DFT results

K2NaRbAg2Bi2 (space group Pm) / PET-OMat-S (machine-learned potential) / K<sub>0</sub>: 15 GPa
Cd<sub>2</sub>AgZn (space group Pm, monoclinic) / r²SCAN / K<sub>0</sub>: 76 GPa
NaBaScWO6 (space group F-43m) / GGA-PBEsol / K<sub>0</sub>: 161 GPa
MoVB<sub>4</sub> (space group P6/mmm, hexagonal) / PET-MAD-S 1.6 (machine-learned potential) / K<sub>0</sub>: 219 GPa
AuNi<sub>2</sub> (space group I4/mmm, tetragonal) / GGA-PBEsol / K<sub>0</sub>: 200 GPa
TaNb<sub>2</sub>B<sub>6</sub> (space group R-3m, rhombohedral) / PET-OMAD-S (machine-learned potential) / K<sub>0</sub>: 258 GPa
Sc2O2Se (space group P-3m1) / GGA-PBEsol / K<sub>0</sub>: 137 GPa
Pt<sub>5</sub>Pb (space group Cmmm, orthorhombic) / GGA-PBEsol / K<sub>0</sub>: 225 GPa
LaY<sub>3</sub>O<sub>4</sub>Br<sub>2</sub>I<sub>2</sub> (space group I4mm, tetragonal) / HSE06+D3(BJ) / K<sub>0</sub>: 43 GPa
KNaZn<sub>2</sub>As<sub>2</sub> (space group P-3m1, trigonal) / PET-OMat-S (machine-learned potential) / K<sub>0</sub>: 32 GPa
Nb<sub>3</sub>VSn<sub>2</sub> (space group Amm2, orthorhombic) / PET-OMat-S (machine-learned potential) / K<sub>0</sub>: 145 GPa
As2SnSe5 (space group P1) / PET-OMAD-S+D3(BJ) (machine-learned potential) / K<sub>0</sub>: 20 GPa
copper gallium oxide (space group C2/m, monoclinic) / r²SCAN / K<sub>0</sub>: 174 GPa [experiment: CuGaO2 (delafossite, R-3m): bulk modulus = 202 GPa (powder)]
BaB<sub>2</sub>SiS<sub>6</sub> (space group P1, triclinic) / PET-MAD-S 1.6 (machine-learned potential) / K<sub>0</sub>: 49 GPa
MgV2Se4 (space group C2/m) / SevenNet-l3i5 (machine-learned potential) / K<sub>0</sub>: 54 GPa
Zr<sub>2</sub>TiC (space group P-6m2, hexagonal) / SevenNet-0 (machine-learned potential) / K<sub>0</sub>: 100 GPa
Co<sub>4</sub>HfNbSi<sub>4</sub> (space group Cmmm, orthorhombic) / PET-OMat-S (machine-learned potential) / K<sub>0</sub>: 192 GPa
NiNaCl3 (space group R-3) / MACE-MPA-0 (machine-learned potential) / K<sub>0</sub>: 31 GPa
Cs2PdClBr3 (space group Amm2) / GGA-PBEsol / K<sub>0</sub>: 10 GPa
Ta<sub>3</sub>NbCo<sub>4</sub>Si<sub>4</sub> (space group P-43m, cubic) / DFT-LDA / K<sub>0</sub>: 228 GPa
ordered Cd<sub>0.5</sub>Zn<sub>0.5</sub>Rh (space group Fm-3m, cubic) / HSE / K<sub>0</sub>: 164 GPa
W3Pt6CoCu2 (space group Cmmm) / EAM (force field) / K<sub>0</sub>: 193 GPa
Y<sub>2</sub>RuNi (space group P4/mmm, tetragonal) / HSE / K<sub>0</sub>: 102 GPa
CaInF6 (space group Fm-3m) / HSE / K<sub>0</sub>: 52 GPa
BeCdGeTe<sub>4</sub> (space group I-4, tetragonal) / PET-MAD-S 1.6 (machine-learned potential) / K<sub>0</sub>: 34 GPa
ilmenite-type MgSnO3 (space group R-3) / GGA-PBEsol / K<sub>0</sub>: 152 GPa
Hf<sub>2</sub>Nb<sub>3</sub>V<sub>3</sub>S<sub>12</sub> (space group P1, triclinic) / GGA-PBEsol / K<sub>0</sub>: 64 GPa
Mg<sub>2</sub>Zn<sub>2</sub>S<sub>3</sub>Te (space group Cmmm, orthorhombic) / PET-OMat-S (machine-learned potential) / K<sub>0</sub>: 69 GPa
MoNi<sub>2</sub> (space group Cmcm, orthorhombic) / SevenNet-l3i5 (machine-learned potential) / K<sub>0</sub>: 242 GPa
VTaMg4As6 (space group Cm) / GGA-PBEsol / K<sub>0</sub>: 49 GPa
CaCu<sub>2</sub>Al<sub>3</sub> (space group P6/mmm, hexagonal) / GGA-PBEsol / K<sub>0</sub>: 88 GPa
Sr<sub>6</sub>As<sub>3</sub>I<sub>2</sub>Cl (space group C2/m, monoclinic) / MACE-MPA-0 (machine-learned potential) / K<sub>0</sub>: 27 GPa